Computed values

Experimentally, GeO2 (P42/mnm) has a thermal conductivity of 52.9 W/(m K) (film, 1100 nm, along c, 300 K, time-domain thermoreflectance). At the DFT-r2SCAN level, rutile germanium dioxide [#136] (temperature: 300, grain: 5) shows a c-axis κ_lat at room temperature from first-principles Boltzmann transport (r²SCAN) of 62.23 W/(m·K).
At the DFT-r2SCAN level, the (202̄1) surface plane of LuGa₃ [#194] shows a work function Φ of 4.12 eV.
At the r2SCAN, for the best-conducting or the mean polarisation level, Pb5Te2 [R-3m] (remark: above a zero of ε1 at 0.23 eV that is too damped to count) shows a lowest plasmon energy (best-conducting or mean polarization) of 13.30 eV.
In experiments on NaMnTe2 (P3m1), the density is 4.068 g/cm³ (single crystal, X-ray density, single-crystal X-ray diffraction). At the DFT-r2SCAN level, NaMnTe₂ [#7] shows a density of 4.48 g/cm³, an energy above the lowest-energy combination of other phases of 167 meV/atom, a cohesive energy of 2.80 eV atom⁻¹ and a density of states at the Fermi level of 0.17 per eV per atom.
At the DFT-r2SCAN level, Ti₄CP₃ [#164] shows a shear modulus of 115 GPa and a modulus of elasticity in tension of 280 GPa.
At the r2SCAN+D4 level, HgGa₂Te₂ [#166] shows a net spin moment of 0.00 Bohr magnetons per atom.
According to r2SCAN+rVV10, ordered NaSn₀.₅Ge₀.₅I₁.₅Br₁.₅ [#146] has a static dielectric constant κ of 12.3.
According to DFT-r2SCAN, the (201) surface plane of Ir₂Pt₆BeSi₃ [#115] has a specific surface energy of 2.10 J m-2.
At the optB86b-vdW level, Bi2InTe4 [R-3m] shows a V/N of 33.2 Å³/atom.
According to r2SCAN+rVV10, HfCl₂ (hafnium dichloride) [#194] (temperature: 300) has a largest principal value of the r2SCAN BTE lattice thermal conductivity tensor at room temperature of 66.91 W/(m·K), an isotopically pure average lattice thermal conductivity at room temperature (r2SCAN, BTE) of 49.38 W/(m·K), a four-phonon scattering rate of heat-carrying phonons normalized to their total rate at room temperature (Boltzmann equation, r2SCAN functional) of 7.0 %, a MFP below which phonons contribute 50% of κ_lat at room temperature (r²SCAN, BTE) of 142.4 nm, a lattice thermal conductivity along the a axis at room temperature from the Boltzmann transport equation with r2SCAN of 66.91 W/(m·K) and a b-axis κl at room temperature obtained by solving the BTE with the r²SCAN functional of 66.91 W/(m·K).
According to DFT-HSE06, K₈Bi₃Ta₅O₂₄ [#146] has a calculated bandgap of 3.23 eV.
At the DFT-r2SCAN level, BaLa₄Si₃O₁₃ [#174] shows a largest principal value of the r2SCAN BTE lattice thermal conductivity tensor at room temperature of 2.15 W/(m·K).
At the DFT-r2SCAN level, PaCoGe [#216] (temperature: 300) shows a largest principal value of the r2SCAN BTE lattice thermal conductivity tensor at room temperature of 2.07 W/(m·K), an isotopically pure average lattice thermal conductivity at room temperature (r2SCAN, BTE) of 2.08 W/(m·K), a four-phonon scattering rate of heat-carrying phonons normalized to their total rate at room temperature (Boltzmann equation, r2SCAN functional) of 10.0 %, a MFP below which phonons contribute 50% of κ_lat at room temperature (r²SCAN, BTE) of 9.6 nm, a lattice thermal conductivity along the a axis at room temperature from the Boltzmann transport equation with r2SCAN of 2.07 W/(m·K) and a b-axis κl at room temperature obtained by solving the BTE with the r²SCAN functional of 2.07 W/(m·K).
In the lab, Si3N4 (P31c) shows a thermal conductivity of 59 W/(m K) (300 K). According to DFT-HSE06, α-silicon nitride (temperature: 300) has a HSE06 lattice thermal conductivity κ_lat in the c direction at room temperature from the phonon Boltzmann equation of 176.27 W/(m·K).
At the r2SCAN+rVV10 level, ordered Ga₀.₅Al₀.₅Si₃As [#160] shows a B0 of 88 GPa.
According to r2SCAN+rVV10, Ca₂TiSn₂O₈ [#12] has an E_f of -2.71 eV atom⁻¹.